Within GGA-PBE, rhombohedral Ga<sub>2</sub>S<sub>3</sub> (R-3c) (remark: without LO-TO splitting) is found to have a maximum zone-center phonon frequency (no LO-TO splitting) of 346 cm-1. As measured, Ga2S3 (Cc) has a highest zone-centre phonon of 411 cm⁻¹ (powder, infrared spectroscopy).